ScBN2 (space group P3m1, #156) / PET-MAD-S 1.6 (machine-learned potential) / formation energy: -0.9 eV/atom
ThPS (space group P4/nmm, #129) / DFT-PBEsol / formation energy: -1.6 eV/atom
SnSi2Ge3 (space group Imm2, #44) / SCAN (remark: doubtful: it includes the strain energy of another functional's geometry) / formation energy: 0.1 eV/atom
Sr2Pd4As2SbP (space group P4mm, #99), 2/2 superlattice / MACE-MPA-0 (machine-learned potential) / formation energy: -0.8 eV/atom
CsVI3 (space group P63/mmc, #194) / DFT (r2SCAN) / formation energy: -1.4 eV/atom
IrO2, sheet / rev-vdW-DF2 / formation energy: -0.6 eV/atom
TaNbPSbS2 (space group Cm, #8), 1/1 superlattice / DFT-PBEsol (remark: doubtful: it includes the strain energy of another functional's geometry) / formation energy: -0.7 eV/atom
HfVRe (space group Imma, #74) / PET-OMAD-S (machine-learned potential) / formation energy: -0.3 eV/atom
HgAlGaS4 (space group I-4, #82), 1/1 superlattice / DFT-PBEsol / formation energy: -0.7 eV/atom
Hg2Zn2Se2TeS (space group P3m1, #156), 2/2 superlattice / DFT (r2SCAN) / formation energy: -0.5 eV/atom
NbW2CrP2 (space group P4mm, #99) / DFT (r2SCAN) (remark: doubtful: it includes the strain energy of another functional's geometry) / formation energy: -0.2 eV/atom
cubic perovskite CsCdBr3 (space group Pm-3m, #221) / DFT-PBEsol / formation energy: -1.4 eV/atom [measured: CsCdBr3 (P63/mmc): formation enthalpy = -743 kJ/mol (powder, 298.1 K, solution calorimetry)]
half-Heusler TiNiSn / DFT-PBE / formation energy: -0.5 eV/atom
ZrWC (space group P3m1) / DFT-PBE (remark: doubtful: it includes the strain energy of another functional's geometry) / formation energy: -0.4 eV/atom
Ag2AlInTe4 (space group I-4), 1 + 1 superlattice / MACE-MPA-0 (machine-learned potential) / formation energy: -0.4 eV/atom
CsRbO2 (space group Pmmn), 1 + 1 superlattice / PBE+D3(BJ) (remark: doubtful: it includes the strain energy of another functional's geometry) / formation energy: -1.1 eV/atom
Ta2PSbS2 (space group Cm) / DFT-PBE / formation energy: -0.6 eV/atom
Cd4AsPCl2 (space group Pm), 2 + 2 superlattice / PET-MAD-S 1.6 (machine-learned potential) / formation energy: -0.5 eV/atom
Zr2GeSiO8 (space group Pm, #6) / SevenNet-0 (machine-learned potential) / formation energy: -2.6 eV/atom
rhombohedral Ni3Se2 (space group R32) / DFT (LDA) / formation energy: -0.3 eV/atom [measured: formation enthalpy = -179.5 kJ/mol (298.15 K, direct reaction calorimetry)]
Mn2Cu2Cd2AlIn (space group P4mm, #99), 1/1 superlattice / SevenNet-l3i5 (machine-learned potential) / formation energy: 0.1 eV/atom
Ta2Ti2Si3Ge (space group Pmmm, #47), 1/1 superlattice / DFT-PBEsol / formation energy: -0.4 eV/atom
Pt2GeSi (space group Pmn21, #31) / r²SCAN+D3(BJ) (remark: doubtful: it includes the strain energy of another functional's geometry) / formation energy: -0.6 eV/atom
BaSrZnMoO6 (space group F-43m, #216), 1/1 superlattice / DFT-PBEsol (remark: doubtful: it includes the strain energy of another functional's geometry) / formation energy: -2.4 eV/atom